MS2 run on magnesium iodide, freestanding sheet finished: directionally averaged hole effective mass (harmonic mean) = 0.686 m_e
PBEsol+DMFT run on Fe2AgMg3 (P4/mmm) finished: largest persistent d-electron local moment in the paramagnet = 2.095 Bohr magnetons, maximum short-time (τ = 0) d-shell moment = 2.405 Bohr magnetons
PBEsol run on monoclinic ordered Zr0.5Ti0.5B (P2_1/c, monoclinic) finished: cell volume per atom = 11.9 Å³/atom
PBEsol run on tetragonal UCoGa5 (P4/mmm, tetragonal), under uniaxial strain of +1% in the [001] direction (remark: without LO-TO splitting) finished: highest Γ-point phonon frequency = 263 cm-1
vdW-DF2 run on tetragonal ZnY2GeN4 (I-42m, tetragonal) finished: directionally averaged hole effective mass (harmonic mean) = 2.074 m_e, Voigt–Reuss–Hill shear modulus = 32.21 GPa, Young's modulus (Voigt–Reuss–Hill average) = 87.14 GPa, elastic modulus C11 = 130.1 GPa, elastic modulus C12 = 80.86 GPa
r2SCAN run on tetragonal ordered In2.5Ga0.5Te4 (I-4, tetragonal), under uniaxial strain of +3% in the [001] direction finished: a = 10.07 Å, lattice parameter c = 9.278 Å, ρ = 5.871 g/cm3, mean NN distance = 2.815 Å, minimum first-shell coordination distance d_min of In = 2.838 Å, first-shell In bond distance (max.) = 3.294 Å
MACE-MPA-0 (machine-learned potential) run on Pd3Sn (P63/mmc) finished: ΔEf = -0.48 eV atom⁻¹
HISS run on tetragonal Sc5Cu4Al (P4/mmm, tetragonal) finished: calculated energy band gap = 0.00 eV
MACE-MPA-0 (machine-learned potential) run on orthorhombic ThTlAuSe3 (Cmcm, orthorhombic) (remark: without LO-TO splitting) finished: highest Γ-point phonon frequency = 177 cm-1
optB88-vdW run on hexagonal TaMoN2 (P-6m2, hexagonal) finished: ΔEf = -0.96 eV atom⁻¹
MS2 run on monoclinic ordered SnSe0.5Te0.5 (Cm, monoclinic) finished: calculated energy band gap = 0.34 eV
r2SCAN run on wolframite-type magnesium tungsten oxide finished: cell volume per atom = 10.9 Å³/atom [experimental value: volume 11.00 Å³/atom (diffraction)]
r2SCAN run on monoclinic ScGaInBN4 (Pm, monoclinic) finished: average electron effective mass = 0.24 m_e
PET-OMat-S (machine-learned potential) run on orthorhombic Fe3Ni (Immm, orthorhombic) finished: cell volume per atom = 11.5 Å³/atom
r2SCAN run on tetragonal TiRh4In3 (I4/mmm, tetragonal) finished: DOS near EF (about ±0.2 eV) = 0.427 states/eV per atom
SCAN+rVV10 run on monoclinic ZrTaSn2S8 (P2/m, monoclinic), (100) biaxial strain, ε∥ = +2.4%, ε⊥ = 0 finished: calculated energy band gap = 0.00 eV